Calculated properties

At the vdW-DF2 level, Hg6MgS2Se5 (R3m) shows a volume of 31.9 Å³/atom.
At the r2SCAN meta-GGA level, Zn2Al2O5 (Ima2) shows a volume of 9.8 Å³/atom.
At the DFT (PBEsol) level, LaNi4Ag (F-43m) (remark: doubtful) shows a volume of 14.4 Å³/atom.
Measurements on Sr2Pb (Pnma) find a volume of 38.47 Å³/atom (diffraction). According to DFT-LDA, Sr2Pb (Fm-3m) has a volume of 40.5 Å³/atom.
When SnPbO3 (Fd-3m) is measured, the volume is 15.39 Å³/atom (diffraction). According to r2SCAN meta-GGA, SnPbO3 (R3) has a volume of 18.2 Å³/atom.
At the r2SCAN meta-GGA level, HfSc2Cu3Al6 (C2/m) shows a volume of 16.0 Å³/atom.
According to PET-OMat-S (machine-learned potential), TaNiP (P-6m2) has a volume of 13.5 Å³/atom.
According to DFT-LDA, VWN2 (P-62m) has a volume of 9.0 Å³/atom.